crystal & space group & case & method & remark & result & expt. \\
\hline
Cu$_{2}$GaAlSe$_{4}$ & I$\bar{4}$ & - & AM05 & - & computed largest E$_{g}$ near the Fermi energy 0.724 eV; computed E$_{LUMO}$ − E$_{HOMO}$ 0.724 eV & CuAl0.5Ga0.5Se2 (alloy): band gap = 2.21 eV (single crystal, 10 K, from A exciton series, wavelength-modulated reflectivity) \\
MgZnO2 & Cm & Cu substituting for Zn, under -1.5% of biaxial strain in the (10-10) plane ({211} on the underlying cubic axes), 1 in 9 & PBE & doubtful & computed largest E$_{g}$ near the Fermi energy 1.013 eV & Mg0.5Zn0.5O (alloy): band gap = 4.5 eV (film, metastable solid solution) \\
manganochromite (MnCr$_{2}$O$_{4}$) & - & neutral point defect Cr$_{Mn}$, 28-atom cell & HSEsol & doubtful & computed largest E$_{g}$ near the Fermi energy 2.373 eV & undoped MnCr2O4 (Fd-3m): band gap = 2.5 eV (single crystal, 10 K, optical conductivity onset from reflectivity) \\
AgTlTe & Pnma & - & LDA & - & computed largest E$_{g}$ near the Fermi energy 0.470 eV; computed E$_{LUMO}$ − E$_{HOMO}$ 0.470 eV & - \\
zincblende GaN & F$\bar{4}$3m & point defect Fe$_{Ga}$, 1 in 16 & PBE+U & - & computed largest E$_{g}$ near the Fermi energy 1.389 eV; computed E$_{LUMO}$ − E$_{HOMO}$ 1.389 eV & undoped GaN (zincblende, F-43m): band gap = 3.3 eV (low temperature) \\
Ru4GeSi3 & R3 & neutral Ge-on-Si antisite, 32-atom cell & HSE06@PBE & - & computed largest E$_{g}$ near the Fermi energy 0.642 eV; computed E$_{LUMO}$ − E$_{HOMO}$ 0.642 eV & - \\
Ag$_{2}$BiO$_{3}$ & Pc & - & PBE & - & computed largest E$_{g}$ near the Fermi energy 0.964 eV; computed E$_{LUMO}$ − E$_{HOMO}$ 0.655 eV & Ag2BiO3 (orthorhombic Pnn2): band gap = 1.25 eV (ceramic, spectroscopic ellipsometry) \\
MgZn$_{5}$O$_{6}$ & P3m1 & neutral point defect V$_{Zn}$ (site 3 of 5), 36-atom cell & PBE & doubtful: the moment doesn't fit the electron count, so bands are partly filled on this k-mesh & computed largest E$_{g}$ near the Fermi energy 1.003 eV; computed E$_{LUMO}$ − E$_{HOMO}$ 0.000 eV & - \\
Sn$_{4}$Si$_{3}$GeO$_{16}$ & Imm2 & neutral point defect V$_{O}$ (site 5 of 8), 24-atom cell & PBE & - & computed largest E$_{g}$ near the Fermi energy 2.350 eV; computed E$_{LUMO}$ − E$_{HOMO}$ 2.350 eV & - \\
ordered Mg$_{0.5}$Cd$_{0.5}$S & P4/mmm & - & HSEsol & - & computed largest E$_{g}$ near the Fermi energy 1.084 eV; computed E$_{LUMO}$ − E$_{HOMO}$ 1.084 eV & - \\
Ge & P$\bar{3}$m1 & point defect Si$_{Ge}$, under -2% of biaxial strain in the (0001) plane, 1 in 36 & HSE06 & - & computed largest E$_{g}$ near the Fermi energy 0.641 eV; computed E$_{LUMO}$ − E$_{HOMO}$ 0.641 eV & - \\
CuPt-ordered In$_{0.5}$Al$_{0.5}$P & R3m & point defect Hg$_{In}$, 1 in 7 & PBEsol & - & computed largest E$_{g}$ near the Fermi energy 1.107 eV; computed E$_{LUMO}$ − E$_{HOMO}$ 0.000 eV & In0.5Al0.5P (alloy, F-43m): smallest direct gap = 2.61 eV (film, 6e+17 carriers per cm³, p-type cladding layer in laser structure, photoreflectance) \\
ordered ZnS$_{0.6}$Se$_{0.4}$ & Cm & point defect Cl$_{S}$ (site 2 of 3), 1 in 9 & r2SCAN & - & computed largest E$_{g}$ near the Fermi energy 1.845 eV; computed E$_{LUMO}$ − E$_{HOMO}$ 0.000 eV & - \\
MgSc2S4 & I41/amd & - & r2SCAN & - & computed largest E$_{g}$ near the Fermi energy 1.995 eV; computed E$_{LUMO}$ − E$_{HOMO}$ 1.995 eV & MgSc2S4 (Fd-3m): band gap = 3.0 eV (powder, 300 K, optical) \\
MgGa2O4 & I41/amd & - & HSE06@PBE & doubtful: differences from other cells or methods may come from unequal k-meshes, smearings or other settings & computed largest E$_{g}$ near the Fermi energy 4.705 eV; computed E$_{LUMO}$ − E$_{HOMO}$ 4.705 eV & - \\
alpha-BiFeO$_{3}$ & - & point defect La$_{Fe}$, 1 in 6 & HSE06 & - & computed largest E$_{g}$ near the Fermi energy 2.540 eV; computed E$_{LUMO}$ − E$_{HOMO}$ 2.540 eV; total magnetization of the cell 5 Bohr magnetons; largest single-site spin moment (m$_{max}$) 4.166 Bohr magnetons & - \\
ordered Ge$_{0.25}$Si$_{0.75}$O$_{2}$ & Cmmm & neutral point defect V$_{Si}$ (site 1 of 2), 24-atom cell & PBE & doubtful: the moment doesn't fit the electron count, so bands are partly filled on this k-mesh & computed largest E$_{g}$ near the Fermi energy 3.459 eV; computed E$_{LUMO}$ − E$_{HOMO}$ 0.000 eV & - \\
MoSe$_{2}$ & - & sheet, under -1% of biaxial strain in its plane & PBE & - & computed largest E$_{g}$ near the Fermi energy 1.557 eV; computed E$_{LUMO}$ − E$_{HOMO}$ 1.557 eV & - \\
Mg$_{2}$SnGeO$_{6}$ & R3 & neutral point defect V$_{Ge}$, 40-atom cell & PBE+D3(BJ) & - & computed largest E$_{g}$ near the Fermi energy 2.354 eV; computed E$_{LUMO}$ − E$_{HOMO}$ 0.000 eV & - \\
GeBi4Te7 & P-3m1 & neutral Ge-on-Bi antisite (site 2 of 2), 36-atom cell & rVV10 & - & computed largest E$_{g}$ near the Fermi energy 0.312 eV; computed E$_{LUMO}$ − E$_{HOMO}$ 0.000 eV & undoped GeBi4Te7 (P-3m1): band gap = 0.21 eV (powder, temperature dependence of resistivity in the intrinsic region) \\
ordered MoS$_{1.5}$Se$_{0.5}$ & Pmn2$_{1}$ & - & SCAN & - & computed largest E$_{g}$ near the Fermi energy 0.866 eV; computed E$_{LUMO}$ − E$_{HOMO}$ 0.866 eV & MoS1.5Se0.5 (alloy, P63/mmc): optical gap = 1.79 eV (1 layer, photoluminescence) \\
GeSi$_{2}$C$_{3}$ & P3m1 & neutral point defect V$_{C}$ (next to 3 Ge and 1 Si), 24-atom cell & r²SCAN+D3(BJ) & doubtful & computed largest E$_{g}$ near the Fermi energy 0.912 eV & - \\
ordered Hf$_{0.5}$Zr$_{0.5}$O$_{2}$ & Pc & - & PBE0@PBE & - & computed largest E$_{g}$ near the Fermi energy 6.742 eV; computed E$_{LUMO}$ − E$_{HOMO}$ 6.742 eV & - \\
theta-Al$_{2}$O$_{3}$ & - & - & r²SCANh & - & computed largest E$_{g}$ near the Fermi energy 6.173 eV; computed E$_{LUMO}$ − E$_{HOMO}$ 6.173 eV & band gap = 7.4 eV (θ) \\
GeSiN$_{2}$O & Cm & - & PBE & - & computed largest E$_{g}$ near the Fermi energy 3.426 eV; computed E$_{LUMO}$ − E$_{HOMO}$ 3.426 eV & - \\
Pb2ZrTiO6 & P4mm & - & PBE & - & computed largest E$_{g}$ near the Fermi energy 1.619 eV; computed E$_{LUMO}$ − E$_{HOMO}$ 1.619 eV & - \\
Ta$_{2}$O$_{5}$ & Pbam & - & HSE06@PBE & - & computed largest E$_{g}$ near the Fermi energy 4.828 eV; computed E$_{LUMO}$ − E$_{HOMO}$ 4.828 eV & Ta2O5 (phase not stated): band gap = 4.0 eV (n-type) \\
Cd2I3Cl & R-3m & neutral Cd vacancy (next to 2 Cl and 4 I), 24-atom cell & r²SCAN+D3(BJ) & - & computed largest E$_{g}$ near the Fermi energy 1.900 eV; computed E$_{LUMO}$ − E$_{HOMO}$ 0.000 eV & - \\
ordered W$_{0.75}$Mo$_{0.25}$S$_{2}$ & P$\bar{6}$m2 & vanadium on the molybdenum site, 1 in 4 & rVV10 & - & computed largest E$_{g}$ near the Fermi energy 0.673 eV; computed E$_{LUMO}$ − E$_{HOMO}$ 0.000 eV & W0.75Mo0.25S2 (alloy, P63/mmc): band gap = 2.27 eV (1 layer, 300 K, scanning tunnelling spectroscopy) \\
alumotantite (AlTaO$_{4}$) & - & neutral point defect V$_{Ta}$, 48-atom cell & r2SCAN & - & computed largest E$_{g}$ near the Fermi energy 2.056 eV; computed E$_{LUMO}$ − E$_{HOMO}$ 0.713 eV & - \\
K$_{4}$HgP$_{2}$ & R$\bar{3}$m & point defect Ba$_{K}$ (9-fold site), under +0.8% of biaxial strain in the (0001) plane, 25% Ba & HSE06 & - & computed largest E$_{g}$ near the Fermi energy 1.112 eV; computed E$_{LUMO}$ − E$_{HOMO}$ 0.000 eV & - \\
CsKAgScCl6 & F-43m & Hg substituting for Ag, 1 in 4 & LDA & - & computed largest E$_{g}$ near the Fermi energy 1.120 eV; computed E$_{LUMO}$ − E$_{HOMO}$ 0.000 eV & - \\